compound; symmetry; system; functional; remark; result; expt.
Z phase (NbCrN); -; -; OFR2; -; V/N 11 A^3/atom; volume = 11.36 Å³/atom (diffraction)
La2HfO5; #15; -; HSE06+BSE; -; BSE refractive index at 589 nm 2.127; -
lutetium niobate; #141; at 6 GPa; optB88-vdW; -; V/N 14 A^3/atom; -
W6Ge2P; P-62m; -; hybrid DFT (HSE06); doubtful: it includes the strain energy of another functional's geometry; formation energy 0.2 eV atom⁻¹; -
hafnon (hafnium orthosilicate); -; +4.5% shear strain between [110] and [001]; DFT-PBEsol; -; "E(ε) − E(0) 7.566 meV/atom; shear stress 5.042 GPa"; -
strontium metatantalate; #162; -; DFT (LDA); -; V/N 14 A^3/atom; SrTa2O6 (Pnma): volume = 13.12 Å³/atom (diffraction)
TaNb3C2N2; P-6m2; -; MS1; -; V/N 11 A^3/atom; -
Na3HCl2; #164; -; GAM; -; calculated band gap E_g 3.9 eV; -